Calculated properties

AlB5N4P2 (space group No. 156) by LDA (remark: doubtful: it includes the strain energy of another functional's geometry) => formation energy per atom -0.4 eV per atom
La2PbSnO6 (space group No. 148) by r2SCAN+rVV10 => formation energy per atom -2.6 eV per atom
ReMo3Te8 (space group No. 44) by rev-vdW-DF2 => formation energy per atom -0.1 eV per atom
Hf2SnPtS8 (space group No. 10) by PET-OMAD-S+D3(BJ) (machine-learned potential) => formation energy per atom -1.1 eV per atom
Mg10Al3Sn (space group Cm) by PET-MAD-S 1.6 (machine-learned potential) => formation energy per atom 0.0 eV per atom
Ga2NP (space group No. 26) by PBE => formation energy per atom -0.3 eV per atom
HfB12 (space group No. 225) by rSCAN => formation energy per atom -0.2 eV per atom
NbMoAl10 (space group No. 149) by vdW-DF-cx => formation energy per atom -0.2 eV per atom
FeAsO4 (space group No. 63) by r2SCAN (remark: doubtful: it includes the strain energy of another functional's geometry) => formation energy per atom -1.4 eV per atom; vs expt.: FeAsO4 (P21/c): formation enthalpy -899 kJ/mol (298.15 K, calorimetry)
Ge2ScGaTe5 (space group No. 156) by PBE (remark: doubtful: it includes the strain energy of another functional's geometry) => formation energy per atom -0.4 eV per atom
TiV3O8 (space group No. 12) by LDA (remark: doubtful: it includes the strain energy of another functional's geometry) => formation energy per atom -2.9 eV per atom
FeCrO4, atomically thin sheet by PBEsol => formation energy per atom -1.5 eV per atom